Computed values

formula, space group, system, measured, method, remark, V_RPBE [Å³/atom], RPBE enthalpy of formation ΔHf at 0 K [eV/atom]
Ba2NdBiO6, "P2_1/c, #14", compare: mixture, -, RPBE, 4f levels left out, 17.63, -2.174
rubidium tetraselenotungstate, "Pnma, #62", compare: mixture, -, RPBE, -, 41.46, -0.850
ZnPdF6, "R-3, #148", compare: mixture, volume = 12.10 Å³/atom (diffraction), RPBE, -, 14.06, -1.587
zinc aluminum selenide, "Amm2, #38", compare: structure, ZnAl2Se4 (I-4): volume = 23.58 Å³/atom (diffraction), RPBE, -, 25.87, -0.754
SrSe7O15, "Pm, #6", compare: mixture, -, RPBE, -, 25.83, -0.820
Cu3Au-type ScPt3, -, compare: mixture, "volume = 15.50 Å³/atom (diffraction), formation enthalpy = -380 kJ/mol, or -0.98 eV/atom", RPBE, -, 16.39, -1.022
BeCN2, "I-4m2, #119", compare: structure, -, RPBE, -, 9.98, -0.324
Pb2HfTiO6, "R3m, #160", compare: mixture, -, RPBE, -, 14.18, -2.231